Gd₂ZnSeS₃ in Pc by PBE -> magnetic moment 0.00 μB/atom
AgInTe₂ (silver indium telluride) in Pmc2₁ by r2SCAN+rVV10 -> volume 33.4 Å³/atom [experiment: AgInTe2 (I-42d): volume 33.02 Å³/atom (diffraction)]
ThOTe in P4/nmm by r2SCAN+D4 -> magnetic moment 0.00 μB/atom
ThP₂O₇ (thorium pyrophosphate) in C2/c by DD-r2SCANH with spin-orbit coupling -> excess of the least direct gap over the band gap by DD-r2SCANH 0.00 eV
Rb2SnI6 in Fm-3m by HSE06 -> computed band gap 0.68 eV
La2CoSn4 in P-1, no spin by r2SCAN -> volume 26.1 Å³/atom
CaCuN in P4/nmm, no spin by r2SCANh -> volume 12.8 Å³/atom
RuPI in P2₁3 by r2SCAN -> magnetic moment 0.00 μB/atom